Formula  Space group  System  lab value  Method  Remark  Result
sodium niobium sulfide (NaNbS2)  P63/mmc  biaxial ε_∥ = -0.75%, (0001) plane  unstrained NaNbS2 (P63/mmc): a = 3.366, c = 14.52 Å (diffraction)  PBE  -  lattice constant a 3.397 Å; lattice constant c 14.23 Å; density 4.204 g/cm³; mean distance to the nearest neighbour 2.579 Å; shortest distance from Na to its first shell of neighbours 2.801 Å; longest distance from Na to its first shell of neighbours 2.801 Å
CsGeI2Br  Pmmm  biaxial ε_∥ = +2%, (001) plane  -  PBE  without LO-TO splitting  highest zone-center phonon 124 cm-1
cadmium cobalt fluoride (CdCoF4)  Cmmm  [001]–[100] shear strain: +3%  -  PBEsol+U  -  largest spin moment on one atom 2.836 μB
NbMoS4  R3m  -  -  GFN1-xTB (tight binding)  -  lowest optical phonon at the zone centre (negative if imaginary) 19.70 cm⁻¹
KIn2CP  P4mm  biaxial ε_∥ = -2.25%, (110) plane  -  r2SCAN  -  lattice constant a 4.273 Å; lattice constant c 6.748 Å; density 4.203 g/cm³; mean distance to the nearest neighbour 2.475 Å; shortest distance from P to its first shell of neighbours 2.695 Å; longest distance from P to its first shell of neighbours 2.695 Å
KSn2PCl6  P4/mmm  -  -  PBE  -  formation energy -0.62 eV/atom
barium zirconium manganese oxide (Ba2ZrMnO6)  P4/mmm  -  -  PET-OMat-S (machine-learned potential)  -  shear modulus (Hill average) 87.35 GPa; Young's modulus (Hill average) 214.9 GPa; elastic constant C11 241.5 GPa; elastic constant C12 76.93 GPa; elastic constant C13 72.63 GPa; elastic constant C33 266.8 GPa
anatase titania  I41/amd  (110) biaxial strain, ε_∥ = +1%, ε_⊥ = 0  unstrained TiO2 (anatase, I41/amd): electron mass = 1 m_e (approximate)  PBEsol  -  electron effective mass 0.58 m_e
SnGeBi4Te8  -  sheet, in-plane uniaxial ε = +2%, ⊥ shortest lattice translation  -  PBEsol  doubtful: the gap is so narrow that the bands may be crossed or inverted  theoretical band gap 0.11 eV
Ru4Co intermetallic  P-3m1  -  -  PET-OMat-S (machine-learned potential)  -  lowest optical phonon at the zone centre (negative if imaginary) 49.89 cm⁻¹
FeCoNi2 intermetallic  R-3m  -  -  AM05  -  formation energy 0.01 eV/atom
Zn3SeTe2  P-3m1  -  -  PBEsol  -  density of states within about 0.2 eV of the Fermi level 0.402 states/eV per atom
antiperovskite ZnCo3C  -  -  -  PBE  -  density 8.162 g/cm³; mean distance to the nearest neighbour 2.017 Å; lattice constant a 3.726 Å; mean distance from the Zn site to its 12 nearest neighbours 2.634 Å
sodium molybdenum nitride (NaMoN3)  Pm-3m  -  -  LDA  doubtful  density of states within about 0.2 eV of the Fermi level 0.628 states/eV per atom
Ti3VC2N2  R3m  -  -  PET-OMAD-S (machine-learned potential)  -  bulk modulus 262 GPa
hafnium zirconium tungsten carbide (Hf4ZrW3C8)  Cm  biaxial ε_∥ = -2.4%, (001) plane  -  PBEsol  -  lattice constant a 20.33 Å; lattice constant b 3.109 Å; lattice constant c 5.632 Å; density 13.60 g/cm³; mean distance to the nearest neighbour 2.186 Å; shortest distance from W to its first shell of neighbours 2.113 Å
HfTiSn3S5Se5  P3m1  biaxial ε_∥ = -2.25%, (0001) plane  -  MACE-MPA-0+D3(BJ) (machine-learned potential)  -  energy relative to the unstrained cell 11.28 meV/atom; mean in-plane stress, positive in tension -3.665 GPa
HFeSe2  Cmcm  -  -  r2SCAN  -  density of states within about 0.2 eV of the Fermi level 0.363 states/eV per atom; spin polarisation near the Fermi level -24.78 %; largest spin moment on one atom 1.487 μB
zirconium tin nitride (ZrSn2N4)  R3m  -  -  PBEsol  -  electron effective mass 0.17 m_e
W2AuAl5  P4/mmm  -  -  PET-OMAD-S (machine-learned potential)  -  formation energy -0.07 eV/atom
ruthenium cobalt nickel silicide (RuCo3NiSi10)  Cm  -1% [010] uniaxial strain  -  r2SCAN  -  longest distance from Ru to its first shell of neighbours 2.442 Å; mean transverse strain 0.356 %
BaMg2Pb2 intermetallic  P4/nmm  biaxial ε_∥ = +1.5%, (001) plane  -  PBEsol  -  strain normal to the (001) plane -1.357 %
Ge2CO2  -  sheet, biaxial in-plane strain ε = +3%  -  PBE0@PBE  -  ionization potential 8.79 eV
Cu2InGaO4  P2/m  -  -  PBEsol  -  lowest optical phonon at the zone centre (negative if imaginary) 49.03 cm⁻¹